r2SCAN meta-GGA predicts that TaMoCu3Ni3 [P3m1] (2 + 2 superlattice) has a density of states within about 0.4 eV of the Fermi energy of 0.943 states/eV per atom.
DD-RSH-CAM gives rock-salt CaO [Fm-3m] a theoretical Eg of 6.98 eV. As measured, it has a band gap of 7.0 eV (NaCl type, approximate value).
HSE06+D3 predicts that a sheet of Po3Bi2 (two layers, parallel, Po over a deeper Po) has a theoretical Eg of 0.39 eV.
HSE06 hybrid DFT predicts that Co₂SiGe [C2/m] (2 + 2 superlattice) has a theoretical Eg of 0.00 eV.
MACE-MPA-0 (machine-learned potential) gives Ru₂CoNi₂Al₃ [R3m] a V/N of 12.6 A^3/atom.
MS2 predicts that CoPtNiSi₃ [R3m] has a density of states within about 0.4 eV of the Fermi energy of 0.467 states/eV per atom.
r2SCAN meta-GGA gives Al2NbVO8 [F-43m] (1 + 1 superlattice) a V/N of 11.6 A^3/atom.
HSE06 hybrid DFT predicts that EuAgAs [P6₃/mmc] has a magnetic moment per atom of 2.33 μB per atom. As measured, EuAgAs (P63/mmc) has a saturation moment per atom of 2.25 μB (single crystal, in a saturating field, along c, 2 K, dc magnetization at 9 T).
DFT (PBEsol) predicts that In2SbAs [P4/nmm] (2 + 2 superlattice) has a density of states within about 0.4 eV of the Fermi energy of 0.527 states/eV per atom, a shear modulus (VRH average) of 16.93 GPa, an E_VRH of 46.59 GPa and a ν_VRH of 0.376.
r2SCAN+SOC gives TiNbAl2 [P4/mmm] (1 + 1 superlattice) a V/N of 16.4 A^3/atom.
r2SCAN meta-GGA predicts that LaAlTeSe [P1] (2 + 2 superlattice) has a V/N of 27.4 A^3/atom.
HSE06+BSE gives potassium thiogallate [C2] an Eb (lowest direct exciton) of 1.226 eV and a refractive index at 589 nm including excitonic effects of 2.079.
HSE06 hybrid DFT predicts that CaMgTaN₃ [C2] has an avg. distance from Ta to its 5 NNs of 2.049 Å.
r2SCAN meta-GGA gives TaMoC₂ [P6̄m2] (1 + 1 superlattice) an E_form of -0.25 eV/atom.
r2SCAN meta-GGA predicts that Pd₂AlGa [P4/mmm] (2 + 2 superlattice) has a density of states within about 0.4 eV of the Fermi energy of 0.316 states/eV per atom, a shear modulus (VRH average) of 39.90 GPa, an E_VRH of 110.6 GPa, a ν_VRH of 0.386, a longitudinal wave speed cL in a polycrystal of 4.899 km/s and a polycrystalline transverse sound velocity of 2.112 km/s.
r2SCAN+SOC gives Zr₂Ti₂IrCu [Pmm2] (2 + 2 superlattice) an E_form of -0.37 eV/atom.
r2SCAN meta-GGA predicts that Fe2GaGe [Fm-3m] (remark: doubtful: it includes the strain energy of another functional's geometry) has an E_form of 0.26 eV/atom.
MACE-MPA-0 (machine-learned potential) predicts that SrEuCa₂Mg₂P₂As₂ [Cm] (1 + 1 superlattice) has a θD^el of 311.9 K.
rSCAN predicts that BaAu₂AlGa [Pmm2] (1 + 1 superlattice) has a n(193 nm) of 1.086 and an extinction coefficient at 193 nm of 1.843.
PET-OMAD-S (machine-learned potential) predicts that TiNbPd₄Al₂ [P6̄m2] (1 + 1 superlattice) has a compression modulus of 165 GPa.
HSE06 hybrid DFT gives ZnPbBi₂ [P4/mmm] a theoretical Eg of 0.00 eV.
r2SCAN meta-GGA predicts that Mn2Cu5Ni5 [Pmc21] (2 + 2 superlattice) has an avg. distance from Ni to its 12 NNs of 2.521 Å.
DFT (PBEsol) predicts that FeCo₂Pt₂Pd₃ [I4mm] (1 + 1 superlattice) (remark: doubtful) has an E_form of -0.03 eV/atom.
HSE06 hybrid DFT predicts that Zr₈NiPtAlGa [P422] (1 + 1 superlattice) has a V/N of 20.0 A^3/atom.